Simulation summary

## ordered Hf0.5Ti0.5O2 in Pmma, Pmma order with 0% unlike pairs
DFT (PBEsol) results
energy per atom referenced to the Pmn21 atomic arrangement: -4.339 meV per atom

## Fe7Ni in Im-3m, +1.6% biaxial strain in the (111) plane
DFT (PBE) results
unit cell dimension a: 5.766 angstrom
D_calc: 7.793 g/cm3
mean NN distance: 2.457 angstrom
shortest bond length from Fe to its first coordination sphere: 2.457 angstrom
longest Fe–X distance (X = first-shell neighbor): 2.510 angstrom
strain component in the direction normal to (111): -0.764 %

## La6CdInC2 in P4/mmm, +0.8% biaxial strain in the (110) plane
DFT (PBE) results
calculated E_g: 0.00 eV

## Cu in I4/mmm
DFT-LDA results
unit cell dimension a: 2.882 angstrom
lattice parameter c: 2.649 angstrom
D_calc: 9.591 g/cm3
mean NN distance: 2.431 angstrom
expt.: Cu (phase not stated): density 8.95 g/cm³ (4.2 K, OFHC)

## spinel CoCr2O4 in Fd-3m, -2.4% biaxial strain in the (001) plane
DFT (PBEsol) results
maximum spin magnetic moment on a single atom: 2.713 Bohr magnetons
strain energy: 9.070 meV per atom
average in-plane stress (σ_xx + σ_yy)/2 (tensile > 0): -5.696 GPa

## Sc2BiAlO6 in R3
DFT (PBEsol) results
directional harmonic mean hole mass ⟨1/m_h*⟩⁻¹: 1.769 m_0

## Ba2ZrSnO6 in P4/mmm, +2.4% biaxial strain in the (110) plane
GW (G₀W₀@PBE) results
calculated minimum vertical band gap: 4.897 eV
expt.: unstrained BaZr0.5Sn0.5O3 (alloy, Pm-3m): band gap 4.2 eV (UV-vis diffuse reflectance at room temperature)

## zincblende MgTe, at 3 GPa
DFT-LDA results
average volume per atom: 30.8 Å³ per atom
expt.: MgTe (P63mc) at ambient pressure: volume 33.00 Å³/atom (diffraction)

## AlN in F-43m, +0.75% biaxial strain in the (111) plane
DFT (PBEsol) results
strain energy: 1.712 meV per atom
average in-plane stress (σ_xx + σ_yy)/2 (tensile > 0): 3.595 GPa

## SrMnF5 in P212121
r2SCAN meta-GGA results
maximum spin magnetic moment on a single atom: 3.750 Bohr magnetons

## L12 Ni3Ge
CHGNet 0.3.0 (machine-learned potential) results
bulk modulus K: 183 GPa

## ReAl6 in Cmcm
DFT (PBEsol) results
D_calc: 5.139 g/cm3
mean NN distance: 2.572 angstrom
unit cell dimension a: 7.584 angstrom
cell length b: 6.576 angstrom
lattice parameter c: 9.021 angstrom
mean distance d_avg of the 10 nearest atoms from the Re site: 2.608 angstrom
expt.: density 5.1 g/cm³ (X-ray)